Task: estimate the Boltzmann equation in r²SCAN+U result for NaCuO2 (C2/m) (temperature: 300).
Answer: directionally averaged κ$_L$ at room temperature (BTE, r2SCAN+U) 18.55 W m⁻¹ K⁻¹, r2SCAN+U phonon thermal conductivity at room temperature in the direction of poorest heat conduction 5.91 W m⁻¹ K⁻¹, κ$_{lat}$ anisotropy (most conductive over least conductive direction) at room temperature calculated with r2SCAN+U 6.8, mode-averaged phonon linewidth normalized by frequency at room temperature in r2SCAN with a Hubbard U correction 1.8 % and relative contribution of phonon coherences to the lattice thermal conductivity at room temperature (BTE, r2SCAN+U) 1.14 %

Task: estimate the Boltzmann equation in r²SCAN+U result for orthorhombic CaMo$_2$O$_4$ (Pnma) (temperature: 300) (remark: without scattering by spins).
Answer: directionally averaged κ$_L$ at room temperature (BTE, r2SCAN+U) 9.74 W m⁻¹ K⁻¹, r2SCAN+U phonon thermal conductivity at room temperature in the direction of poorest heat conduction 5.65 W m⁻¹ K⁻¹ and κ$_{lat}$ anisotropy (most conductive over least conductive direction) at room temperature calculated with r2SCAN+U 2.7

Task: estimate the Boltzmann equation in r²SCAN+U result for monoclinic TlCoAsO$_4$ (P2$_1$) (temperature: 300) (remark: without scattering by spins).
Answer: directionally averaged κ$_L$ at room temperature (BTE, r2SCAN+U) 0.65 W m⁻¹ K⁻¹, r2SCAN+U BTE phonon thermal conductivity κ$_{ph}$ in the direction of poorest heat conduction at room temperature 0.51 W m⁻¹ K⁻¹ and r2SCAN+U Boltzmann-transport phonon thermal conductivity anisotropy factor (highest/lowest direction) at room temperature 1.57

Task: estimate the Boltzmann equation in r²SCAN+U result for O3-NaCoO2 (R-3m) (temperature: 300).
Answer: directionally averaged κ$_L$ at room temperature (BTE, r2SCAN+U) 40.79 W m⁻¹ K⁻¹, r2SCAN+U phonon thermal conductivity at room temperature in the direction of poorest heat conduction 16.12 W m⁻¹ K⁻¹, κ$_{lat}$ anisotropy (most conductive over least conductive direction) at room temperature calculated with r2SCAN+U 3.3, mode-averaged phonon linewidth normalized by frequency at room temperature in r2SCAN with a Hubbard U correction 0.8 % and relative contribution of phonon coherences to the lattice thermal conductivity at room temperature (BTE, r2SCAN+U) 0.00 %
Experiment gives it a thermal conductivity of 37 W/(m K) (in the basal plane, 300 K).

Q: What does Boltzmann equation in r²SCAN+U give for monoclinic Cu$_2$MgTiO$_4$ (P2/m) (temperature: 300)?
A: The directionally averaged κ$_L$ at room temperature (BTE, r2SCAN+U) is 9.05 W m⁻¹ K⁻¹, the r2SCAN+U BTE phonon thermal conductivity κ$_{ph}$ in the direction of poorest heat conduction at room temperature is 5.69 W m⁻¹ K⁻¹, the r2SCAN+U Boltzmann-transport phonon thermal conductivity anisotropy factor (highest/lowest direction) at room temperature is 2.34, the mean phonon Γ/ω at room temperature (r2SCAN+U BTE) is 4.13 % and the relative contribution of phonon coherences to the lattice thermal conductivity at room temperature (BTE, r2SCAN+U) is 5.32 %.

Task: estimate the Boltzmann equation in r²SCAN+U result for RbCoMnO4 (P21/m) (temperature: 300) (remark: without scattering by spins).
Answer: directionally averaged κ$_L$ at room temperature (BTE, r2SCAN+U) 21.10 W m⁻¹ K⁻¹ and r2SCAN+U phonon thermal conductivity at room temperature in the direction of poorest heat conduction 3.35 W m⁻¹ K⁻¹

Task: estimate the Boltzmann equation in r²SCAN+U result for Cu2Zn3(AsO4)3 (C2/c) (temperature: 300) (remark: without scattering by spins).
Answer: directionally averaged κ$_L$ at room temperature (BTE, r2SCAN+U) 2.22 W m⁻¹ K⁻¹, r2SCAN+U BTE phonon thermal conductivity κ$_{ph}$ in the direction of poorest heat conduction at room temperature 1.72 W m⁻¹ K⁻¹ and r2SCAN+U Boltzmann-transport phonon thermal conductivity anisotropy factor (highest/lowest direction) at room temperature 1.71

Task: estimate the Boltzmann equation in r²SCAN+U result for orthorhombic Fe$_3$OF$_5$ (Cmmm) (temperature: 300, grain: 50) (remark: without scattering by spins).
Answer: directionally averaged κ$_L$ at room temperature (BTE, r2SCAN+U) 6.30 W m⁻¹ K⁻¹, r2SCAN+U BTE phonon thermal conductivity κ$_{ph}$ in the direction of poorest heat conduction at room temperature 5.79 W m⁻¹ K⁻¹, r2SCAN+U Boltzmann-transport phonon thermal conductivity anisotropy factor (highest/lowest direction) at room temperature 1.15 and average κ$_{lat}$ (r2SCAN+U, 300 K, grain size 50 nm) 4.5 W m⁻¹ K⁻¹

Q: What does Boltzmann equation in r²SCAN+U give for cubic LiFe$_2$Rh$_3$O$_8$ (P4$_3$32) (temperature: 300, grain: 50) (remark: without scattering by spins)?
A: The directionally averaged κ$_L$ at room temperature (BTE, r2SCAN+U) is 23.87 W m⁻¹ K⁻¹, the r2SCAN+U BTE phonon thermal conductivity κ$_{ph}$ in the direction of poorest heat conduction at room temperature is 23.87 W m⁻¹ K⁻¹, the r2SCAN+U Boltzmann-transport phonon thermal conductivity anisotropy factor (highest/lowest direction) at room temperature is 1.00 and the average κ$_{lat}$ (r2SCAN+U, 300 K, grain size 50 nm) is 5.6 W m⁻¹ K⁻¹.

Q: What does Boltzmann equation in r²SCAN+U give for tetragonal MnF$_4$ (I4$_1$md) (temperature: 300) (remark: without scattering by spins)?
A: The directionally averaged κ$_L$ at room temperature (BTE, r2SCAN+U) is 7.91 W m⁻¹ K⁻¹, the r2SCAN+U phonon thermal conductivity at room temperature in the direction of poorest heat conduction is 5.67 W m⁻¹ K⁻¹ and the κ$_{lat}$ anisotropy (most conductive over least conductive direction) at room temperature calculated with r2SCAN+U is 1.6.

Q: What does Boltzmann equation in r²SCAN+U give for paramontroseite VO$_2$ (Pnma) (temperature: 300) (remark: without scattering by spins)?
A: The directionally averaged κ$_L$ at room temperature (BTE, r2SCAN+U) is 11.67 W m⁻¹ K⁻¹, the r2SCAN+U phonon thermal conductivity at room temperature in the direction of poorest heat conduction is 7.99 W m⁻¹ K⁻¹ and the κ$_{lat}$ anisotropy (most conductive over least conductive direction) at room temperature calculated with r2SCAN+U is 2.1.
Measurements on VO2 (P21/c) find a thermal conductivity of 3.5 W/(m K) (polycrystal, 99% dense, 295 K, laser flash).

Task: estimate the Boltzmann equation in r²SCAN+U result for Mg4MnO5 (R-3m) (temperature: 300, grain: 20) (remark: without scattering by spins).
Answer: directionally averaged κ$_L$ at room temperature (BTE, r2SCAN+U) 17.51 W m⁻¹ K⁻¹, r2SCAN+U BTE phonon thermal conductivity κ$_{ph}$ in the direction of poorest heat conduction at room temperature 11.06 W m⁻¹ K⁻¹, r2SCAN+U Boltzmann-transport phonon thermal conductivity anisotropy factor (highest/lowest direction) at room temperature 1.87 and average κ$_{lat}$ (r2SCAN+U, 300 K, grain size 20 nm) 8.5 W m⁻¹ K⁻¹

Task: estimate the Boltzmann equation in r²SCAN+U result for LuCuO2 (P63/mmc) (temperature: 300).
Answer: directionally averaged κ$_L$ at room temperature (BTE, r2SCAN+U) 21.75 W m⁻¹ K⁻¹, r2SCAN+U phonon thermal conductivity at room temperature in the direction of poorest heat conduction 20.6 W m⁻¹ K⁻¹, r2SCAN+U Boltzmann-transport phonon thermal conductivity anisotropy factor (highest/lowest direction) at room temperature 1.16, mean phonon Γ/ω at room temperature (r2SCAN+U BTE) 1.30 % and relative contribution of phonon coherences to the lattice thermal conductivity at room temperature (BTE, r2SCAN+U) 0.83 %

Q: What does Boltzmann equation in r²SCAN+U give for rhombohedral NaMoO$_2$ (R$\bar{3}$m) (temperature: 300) (remark: without scattering by spins)?
A: The directionally averaged κ$_L$ at room temperature (BTE, r2SCAN+U) is 19.59 W m⁻¹ K⁻¹, the r2SCAN+U phonon thermal conductivity at room temperature in the direction of poorest heat conduction is 7.41 W m⁻¹ K⁻¹ and the κ$_{lat}$ anisotropy (most conductive over least conductive direction) at room temperature calculated with r2SCAN+U is 3.5.

Task: estimate the Boltzmann equation in r²SCAN+U result for Cu2MoO4 (C2/c) (temperature: 300).
Answer: directionally averaged κ$_L$ at room temperature (BTE, r2SCAN+U) 3.67 W m⁻¹ K⁻¹, r2SCAN+U BTE phonon thermal conductivity κ$_{ph}$ in the direction of poorest heat conduction at room temperature 1.37 W m⁻¹ K⁻¹, r2SCAN+U Boltzmann-transport phonon thermal conductivity anisotropy factor (highest/lowest direction) at room temperature 5.41, mean phonon Γ/ω at room temperature (r2SCAN+U BTE) 3.26 % and relative contribution of phonon coherences to the lattice thermal conductivity at room temperature (BTE, r2SCAN+U) 7.81 %

Task: estimate the Boltzmann equation in r²SCAN+U result for tetragonal WBO$_4$ (I4$_1$/amd) (temperature: 300, grain: 20) (remark: without scattering by spins).
Answer: directionally averaged κ$_L$ at room temperature (BTE, r2SCAN+U) 45.47 W m⁻¹ K⁻¹, r2SCAN+U BTE phonon thermal conductivity κ$_{ph}$ in the direction of poorest heat conduction at room temperature 39.42 W m⁻¹ K⁻¹, r2SCAN+U Boltzmann-transport phonon thermal conductivity anisotropy factor (highest/lowest direction) at room temperature 1.46 and average κ$_{lat}$ (r2SCAN+U, 300 K, grain size 20 nm) 8.9 W m⁻¹ K⁻¹

Q: What does Boltzmann equation in r²SCAN+U give for trigonal V$_2$Si$_2$O$_7$ (P$\bar{3}$1m) (temperature: 300) (remark: without scattering by spins)?
A: The directionally averaged κ$_L$ at room temperature (BTE, r2SCAN+U) is 30.98 W m⁻¹ K⁻¹, the r2SCAN+U phonon thermal conductivity at room temperature in the direction of poorest heat conduction is 22.6 W m⁻¹ K⁻¹ and the κ$_{lat}$ anisotropy (most conductive over least conductive direction) at room temperature calculated with r2SCAN+U is 1.6.

Task: estimate the Boltzmann equation in r²SCAN+U result for monoclinic Ni$_{17}$O$_{24}$ (P2/m) (temperature: 300) (remark: without scattering by spins).
Answer: directionally averaged κ$_L$ at room temperature (BTE, r2SCAN+U) 17.32 W m⁻¹ K⁻¹, r2SCAN+U phonon thermal conductivity at room temperature in the direction of poorest heat conduction 8.35 W m⁻¹ K⁻¹ and κ$_{lat}$ anisotropy (most conductive over least conductive direction) at room temperature calculated with r2SCAN+U 3.8

Q: What does Boltzmann equation in r²SCAN+U give for orthorhombic Cs$_2$Li$_3$VO$_4$ (Ibam) (temperature: 300) (remark: without scattering by spins)?
A: The directionally averaged κ$_L$ at room temperature (BTE, r2SCAN+U) is 2.31 W m⁻¹ K⁻¹, the r2SCAN+U BTE phonon thermal conductivity κ$_{ph}$ in the direction of poorest heat conduction at room temperature is 0.61 W m⁻¹ K⁻¹ and the r2SCAN+U Boltzmann-transport phonon thermal conductivity anisotropy factor (highest/lowest direction) at room temperature is 5.66.

Q: What does Boltzmann equation in r²SCAN+U give for orthorhombic Mg$_2$NiO$_3$ (Immm) (temperature: 300, grain: 20) (remark: without scattering by spins)?
A: The directionally averaged κ$_L$ at room temperature (BTE, r2SCAN+U) is 32.52 W m⁻¹ K⁻¹, the r2SCAN+U BTE phonon thermal conductivity κ$_{ph}$ in the direction of poorest heat conduction at room temperature is 28.22 W m⁻¹ K⁻¹, the r2SCAN+U Boltzmann-transport phonon thermal conductivity anisotropy factor (highest/lowest direction) at room temperature is 1.25 and the average κ$_{lat}$ (r2SCAN+U, 300 K, grain size 20 nm) is 9.0 W m⁻¹ K⁻¹.

Q: What does Boltzmann equation in r²SCAN+U give for orthorhombic La$_2$Cu$_2$O$_5$ (Pna2$_1$) (temperature: 300) (remark: without scattering by spins)?
A: The directionally averaged κ$_L$ at room temperature (BTE, r2SCAN+U) is 4.88 W m⁻¹ K⁻¹, the r2SCAN+U BTE phonon thermal conductivity κ$_{ph}$ in the direction of poorest heat conduction at room temperature is 4.19 W m⁻¹ K⁻¹ and the r2SCAN+U Boltzmann-transport phonon thermal conductivity anisotropy factor (highest/lowest direction) at room temperature is 1.43.

Task: estimate the Boltzmann equation in r²SCAN+U result for cubic Cu$_2$O(SeO$_3$) (P2$_1$3) (temperature: 300) (remark: without scattering by spins).
Answer: directionally averaged κ$_L$ at room temperature (BTE, r2SCAN+U) 0.77 W m⁻¹ K⁻¹, r2SCAN+U BTE phonon thermal conductivity κ$_{ph}$ in the direction of poorest heat conduction at room temperature 0.77 W m⁻¹ K⁻¹ and r2SCAN+U Boltzmann-transport phonon thermal conductivity anisotropy factor (highest/lowest direction) at room temperature 1.00

Q: What does Boltzmann equation in r²SCAN+U give for rhombohedral Mo$_2$O$_3$ (R$\bar{3}$c) (temperature: 300, grain: 20) (remark: without scattering by spins)?
A: The directionally averaged κ$_L$ at room temperature (BTE, r2SCAN+U) is 29.97 W m⁻¹ K⁻¹, the r2SCAN+U BTE phonon thermal conductivity κ$_{ph}$ in the direction of poorest heat conduction at room temperature is 24.45 W m⁻¹ K⁻¹, the r2SCAN+U Boltzmann-transport phonon thermal conductivity anisotropy factor (highest/lowest direction) at room temperature is 1.68 and the average κ$_{lat}$ (r2SCAN+U, 300 K, grain size 20 nm) is 7.6 W m⁻¹ K⁻¹.

Q: What does Boltzmann equation in r²SCAN+U give for KMn2FeO6 (P-31m) (temperature: 300) (remark: without scattering by spins)?
A: The directionally averaged κ$_L$ at room temperature (BTE, r2SCAN+U) is 6.67 W m⁻¹ K⁻¹, the r2SCAN+U phonon thermal conductivity at room temperature in the direction of poorest heat conduction is 1.27 W m⁻¹ K⁻¹ and the κ$_{lat}$ anisotropy (most conductive over least conductive direction) at room temperature calculated with r2SCAN+U is 7.4.

Task: estimate the Boltzmann equation in r²SCAN+U result for rhombohedral BaCo$_2$MnO$_6$ (R$\bar{3}$) (temperature: 300) (remark: without scattering by spins).
Answer: directionally averaged κ$_L$ at room temperature (BTE, r2SCAN+U) 28.77 W m⁻¹ K⁻¹, r2SCAN+U phonon thermal conductivity at room temperature in the direction of poorest heat conduction 6.99 W m⁻¹ K⁻¹ and κ$_{lat}$ anisotropy (most conductive over least conductive direction) at room temperature calculated with r2SCAN+U 5.7

Task: estimate the Boltzmann equation in r²SCAN+U result for hexagonal BaNiO3 (P6_3cm) (temperature: 300).
Answer: directionally averaged κ$_L$ at room temperature (BTE, r2SCAN+U) 14.95 W m⁻¹ K⁻¹, r2SCAN+U phonon thermal conductivity at room temperature in the direction of poorest heat conduction 2.66 W m⁻¹ K⁻¹, κ$_{lat}$ anisotropy (most conductive over least conductive direction) at room temperature calculated with r2SCAN+U 14.8, mode-averaged phonon linewidth normalized by frequency at room temperature in r2SCAN with a Hubbard U correction 1.4 % and relative contribution of phonon coherences to the lattice thermal conductivity at room temperature (BTE, r2SCAN+U) 4.75 %

Q: What does Boltzmann equation in r²SCAN+U give for monoclinic Li$_2$AgCu$_3$O$_6$ (C2/m) (temperature: 300)?
A: The directionally averaged κ$_L$ at room temperature (BTE, r2SCAN+U) is 9.56 W m⁻¹ K⁻¹, the r2SCAN+U phonon thermal conductivity at room temperature in the direction of poorest heat conduction is 2.37 W m⁻¹ K⁻¹, the κ$_{lat}$ anisotropy (most conductive over least conductive direction) at room temperature calculated with r2SCAN+U is 9.8, the mode-averaged phonon linewidth normalized by frequency at room temperature in r2SCAN with a Hubbard U correction is 3.9 % and the relative contribution of phonon coherences to the lattice thermal conductivity at room temperature (BTE, r2SCAN+U) is 4.00 %.

Q: What does Boltzmann equation in r²SCAN+U give for rhombohedral CoAl$_3$O$_6$ (R3) (temperature: 300, grain: 20)?
A: The directionally averaged κ$_L$ at room temperature (BTE, r2SCAN+U) is 35.54 W m⁻¹ K⁻¹, the r2SCAN+U BTE phonon thermal conductivity κ$_{ph}$ in the direction of poorest heat conduction at room temperature is 34.59 W m⁻¹ K⁻¹, the r2SCAN+U Boltzmann-transport phonon thermal conductivity anisotropy factor (highest/lowest direction) at room temperature is 1.08, the mean phonon Γ/ω at room temperature (r2SCAN+U BTE) is 0.60 %, the relative contribution of phonon coherences to the lattice thermal conductivity at room temperature (BTE, r2SCAN+U) is 1.00 % and the average κ$_{lat}$ (r2SCAN+U, 300 K, grain size 20 nm) is 10.2 W m⁻¹ K⁻¹.

Q: What does Boltzmann equation in r²SCAN+U give for tetragonal Rb$_2$CuOsO$_6$ (I4/mmm) (temperature: 300) (remark: without scattering by spins)?
A: The directionally averaged κ$_L$ at room temperature (BTE, r2SCAN+U) is 3.50 W m⁻¹ K⁻¹, the r2SCAN+U phonon thermal conductivity at room temperature in the direction of poorest heat conduction is 1.12 W m⁻¹ K⁻¹ and the κ$_{lat}$ anisotropy (most conductive over least conductive direction) at room temperature calculated with r2SCAN+U is 4.2.

Q: What does Boltzmann equation in r²SCAN+U give for rhombohedral MnSc$_2$GeO$_6$ (R3) (temperature: 300) (remark: without scattering by spins)?
A: The directionally averaged κ$_L$ at room temperature (BTE, r2SCAN+U) is 8.60 W m⁻¹ K⁻¹, the r2SCAN+U phonon thermal conductivity at room temperature in the direction of poorest heat conduction is 7.50 W m⁻¹ K⁻¹ and the r2SCAN+U Boltzmann-transport phonon thermal conductivity anisotropy factor (highest/lowest direction) at room temperature is 1.23.

Task: estimate the Boltzmann equation in r²SCAN+U result for trigonal KCuRh$_2$O$_4$ (P$\bar{3}$m1) (temperature: 300).
Answer: directionally averaged κ$_L$ at room temperature (BTE, r2SCAN+U) 37.33 W m⁻¹ K⁻¹, r2SCAN+U phonon thermal conductivity at room temperature in the direction of poorest heat conduction 13.46 W m⁻¹ K⁻¹, κ$_{lat}$ anisotropy (most conductive over least conductive direction) at room temperature calculated with r2SCAN+U 3.7, mode-averaged phonon linewidth normalized by frequency at room temperature in r2SCAN with a Hubbard U correction 0.7 % and relative contribution of phonon coherences to the lattice thermal conductivity at room temperature (BTE, r2SCAN+U) 0.35 %

Task: estimate the Boltzmann equation in r²SCAN+U result for CsCu3O2 (P-3m1) (temperature: 300).
Answer: directionally averaged κ$_L$ at room temperature (BTE, r2SCAN+U) 1.21 W m⁻¹ K⁻¹, r2SCAN+U BTE phonon thermal conductivity κ$_{ph}$ in the direction of poorest heat conduction at room temperature 0.48 W m⁻¹ K⁻¹, r2SCAN+U Boltzmann-transport phonon thermal conductivity anisotropy factor (highest/lowest direction) at room temperature 3.27, mean phonon Γ/ω at room temperature (r2SCAN+U BTE) 4.14 % and relative contribution of phonon coherences to the lattice thermal conductivity at room temperature (BTE, r2SCAN+U) 13.10 %